Computed values

Within EDIP (force field), trigonal CSi (P3m1) (ε$_{biax}$ = +3% in the (10$\bar{1}$0) plane) is found to have a volume of 10.8 Å^3/atom. When unstrained CSi (51-layer polytype, R3m) is measured, the volume is 10.34 Å³/atom (diffraction).
Within PBEsol, ScTiIr4 (F-43m) is found to have a volume of 16.0 Å^3/atom.
Within MACE-MPA-0+D3(BJ) (machine-learned potential), orthorhombic Al$_{4}$HfO$_{10}$Ti (Amm2) (ε$_{biax}$ = -2.4% in the (001) plane) is found to have a volume of 10.3 Å^3/atom.
Zr3C2 (P63/mmc) (at 4 GPa) was studied in PBEsol, where its volume equals 15.0 Å^3/atom.
cubic GeHfNi (F$\bar{4}$3m) was studied in PBEsol, where its volume equals 16.1 Å^3/atom.
Within PBE, NaTl-type LiCd (Fd-3m) is found to have a volume of 18.3 Å^3/atom.
Within MACE-MPA-0 (machine-learned potential), trigonal S (P3$_{1}$21) (remark: doubtful: it relaxed to a cell whose proportions differ from the given one's by over 8%) is found to have a volume of 37.4 Å^3/atom. Experimentally, S (Fddd) has a volume of 25.52 Å³/atom (diffraction).
La3NbO7 (Cmcm) (-2.4% biaxial strain in the (001) plane) was studied in PET-OMat-S (machine-learned potential), where its volume equals 14.8 Å^3/atom. Experimentally, unstrained La3NbO7 (Cmcm) has a volume of 15.01 Å³/atom (diffraction).
Within PBE, GaInO$_{3}$ II (under uniaxial strain of -1.5% in the [0001] direction) is found to have a volume of 12.1 Å^3/atom. Measurements on unstrained GaInO3 (P63/mmc) find a volume of 11.42 Å³/atom (diffraction).
Within BLYP, trigonal CoCuW (P3$_{1}$12) is found to have a volume of 13.3 Å^3/atom.
Within PET-OMAD-S+D3(BJ) (machine-learned potential), cubic K$_{3}$Li$_{4}$NaS$_{4}$ (P$\bar{4}$3m) is found to have a volume of 22.6 Å^3/atom.
Within PET-OMat-S (machine-learned potential), orthorhombic B$_{2}$ScTa (Pmn2$_{1}$) (ε$_{biax}$ = -0.75% in the (010) plane) is found to have a volume of 12.0 Å^3/atom.
Within SevenNet-l3i5 (machine-learned potential), rhombohedral CoO$_{2}$Zn (R$\bar{3}$m) (R$\bar{3}$m symmetry prior to optimization) is found to have a volume of 10.1 Å^3/atom.
Within rev-vdW-DF2, tetragonal CuO$_{6}$Sn$_{5}$ (P4mm) (ε$_{biax}$ = -2.4% in the (001) plane) is found to have a volume of 16.7 Å^3/atom.
theta-Al2O3 (C2/m) (-0.5% uniaxial strain along [010]) was studied in PET-OMAD-S (machine-learned potential), where its volume equals 9.4 Å^3/atom. When unstrained Al2O3 (C2/m) is measured, the volume is 9.37 Å³/atom (diffraction).
Cd2HgS2Se (P3m1) (-0.8% biaxial strain in the (0001) plane) was studied in PBE, where its volume equals 27.4 Å^3/atom.